First-principles data

rSCAN predicts that NiMo (P4/mmm) (-0.8% biaxial strain in the (001) plane) has a N(E) within ~0.2 eV of EF of 0.994 states/eV per atom and an average electron speed at the Fermi level of 4.146 10⁵ m/s. HSE06 gives Ta2ScLuO8 (P2) (+1.6% biaxial strain in the (001) plane) a calculated smallest direct gap of 5.660 eV. SevenNet-l3i5 (machine-learned potential) predicts that TiV4CN4 (P3m1) has a cell volume per atom of 8.9 Å³/atom. MACE-MPA-0 (machine-learned potential) predicts that lanthanum ferrite (Pm-3m) has a relative total energy (R-3c phase taken as zero) of 90.30 meV per atom. LDA gives Mn3MgTe4 (P-4m2) a highest spin magnetic moment among all atomic sites of 4.462 μB. r²SCAN+D3(BJ)-ATM predicts that rutile-type silica has a GH of 229.1 GPa, a modulus of elasticity (Hill average) of 553.4 GPa, an elastic stiffness constant C11 of 460.3 GPa, an elastic stiffness constant C12 of 211.2 GPa and an elastic stiffness constant C13 of 197.1 GPa. In the lab, it shows a shear modulus of 220 GPa (stishovite, 298 K, Voigt-Reuss-Hill average), a Young's modulus of 536.2 GPa (single crystal, Hill average of measured single-crystal constants), a C11 of 453 GPa (stishovite (rutile structure), 298 K), a C12 of 211 GPa (stishovite (rutile structure), 298 K) and a C13 of 203 GPa (stishovite (rutile structure), 298 K). LDA gives InGaP2 (P3m1) (+0.8% uniaxial strain along [0001]) a cell length a of 3.948 Å, a c lattice constant of 13.20 Å, a crystallographic density Dx of 4.594 g/cc, an average distance from each atom to its closest neighbor of 2.407 Å, a minimum first-shell coordination distance d_min of P of 2.347 Å and a distance from phosphorus to the furthest atom in its first coordination sphere of 2.537 Å. HSE06 gives Cs2MoLiF6 (Fm-3m) a calculated band gap of 4.50 eV.